Formula; Space group; System; Method; Remark; Result; lab value
(001)-oriented CoNi2Se4 surface; C2/m; 5.3 Å film; r2SCAN; -; "mean NN distance 2.218 angstrom; extent of the slab's atomic coordinates along the surface normal 4.483 angstrom; closest atom–atom distance 2.183 angstrom"; -
CaIrO3-type MgGeO3; -; -; MGGAC; -; "calculated widest band gap in the vicinity of the Fermi level 4.122 eV; calculated electronic gap between occupied and empty levels 4.122 eV"; MgGeO3 (Pbca): optical gap = 5.68 eV (polycrystal, 295 K, diffuse reflectance)
Na3TeF; Pm-3m; substitutional sulfur on the tellurium site, 1 in 8; PBEsol+D3; doubtful: it includes the strain energy of another functional's geometry; substitutional energy -0.3 eV; -
Mn7FeAl8; Cmmm; middle pair; HSE12s; doubtful: it includes the strain energy of another functional's geometry; pair interaction energy (negative = attractive) 0.147 eV; -
Fe13Co3; P4/mmm; neutral antisite iron on the cobalt sublattice (site 1 of 3), 32-atom cell, Co-rich; BEEF-vdW; doubtful: it includes the strain energy of another functional's geometry; formation energy E_f 0.3 eV; -
Ca2CdBi2; Cmc2_1; -; HSE06; -; cell volume per atom 32 Å³/atom; -
InSb; P42/mnm; (110) surface, 8.4 Å film; GAM; -; electron work function 4.5 eV; InSb (F-43m): work function = 4.75 eV (single crystal, (110) face, n-type)
(100)-oriented ZrTi2C3 surface; I4/mmm; 9.4 Å film; r2SCAN; -; "mean NN distance 2.122 angstrom; extent of the slab's atomic coordinates along the surface normal 7.992 angstrom; closest atom–atom distance 2.047 angstrom"; -